First-principles data

formula & symmetry & system & theory & result & measured \\
\hline
Ba$_{2}$ZnN$_{2}$ & I4/mmm, #139 & - & HSE06 hybrid DFT & theoretical minimum direct band gap 1.34 eV; theoretical band gap including spin-orbit coupling 1.21 eV & - \\
CsAsCl$_{4}$ & Pbcm, #57 & - & HSE06 hybrid DFT & theoretical minimum direct band gap 4.30 eV & - \\
Ca$_{3}$Sn$_{2}$O$_{7}$ & Cmcm, #63 & - & HSE06 hybrid DFT & theoretical minimum direct band gap 4.23 eV & - \\
ordered PbSe$_{0.75}$S$_{0.25}$ & P4/mmm, #123 & - & HSE06 hybrid DFT & theoretical minimum direct band gap 0.68 eV & - \\
Sr2ZnMoO6 & I4/m & - & HSE06 hybrid DFT & theoretical minimum direct band gap 3.79 eV & - \\
KSbS$_{2}$ & C2/c, #15 & - & HSE06 hybrid DFT & theoretical minimum direct band gap 2.33 eV; theoretical band gap including spin-orbit coupling 2.23 eV & band gap = 1.67 eV (polycrystal, 300 K, database entry flagged as not calculated) \\
gurimite (Ba$_{3}$V$_{2}$O$_{8}$) & - & - & HSE06 hybrid DFT & theoretical minimum direct band gap 5.57 eV & optical gap = 3.57 eV (powder, diffuse reflectance edge) \\
PtCrO$_{4}$ & Cmmm, #65 & - & HSE06 hybrid DFT & theoretical minimum direct band gap 0.76 eV; D$_{calc}$ 8.62 g/cc; energy relative to competing phases 33 meV/atom & - \\
TlO(OH) & Pmn2$_{1}$, #31 & - & HSE06 hybrid DFT & theoretical minimum direct band gap 1.17 eV & - \\
Na$_{3}$BiO$_{3}$ & I$\bar{4}$3m, #217 & - & HSE06 hybrid DFT & theoretical minimum direct band gap 4.18 eV & - \\
ZnV$_{3}$O$_{7}$ & Pnma, #62 & - & r²SCANh & theoretical minimum direct band gap 2.63 eV; D$_{calc}$ 4.13 g/cc; energy relative to competing phases 30 meV/atom & - \\
spinel Ni$_{2}$GeO$_{4}$ & - & - & HSE06 hybrid DFT & theoretical minimum direct band gap 3.94 eV; D$_{calc}$ 6.06 g/cc; energy relative to competing phases -50 meV/atom & - \\
GeAs$_{2}$Te$_{4}$ & R$\bar{3}$m, #166 & treated as non-magnetic & r²SCAN+rVV10 & theoretical minimum direct band gap 0.33 eV & - \\
TiV$_{2}$O$_{7}$ & Pa$\bar{3}$, #205 & - & r²SCANh & theoretical minimum direct band gap 3.25 eV; D$_{calc}$ 2.79 g/cc; energy relative to competing phases -19 meV/atom & - \\
In$_{2}$VSe$_{4}$ & P$\bar{3}$m1, #164 & - & HSE06 hybrid DFT & theoretical minimum direct band gap 1.15 eV & - \\
Rb$_{2}$KAlO$_{3}$ & Cmme, #67 & - & HSE06 hybrid DFT & theoretical minimum direct band gap 4.60 eV & - \\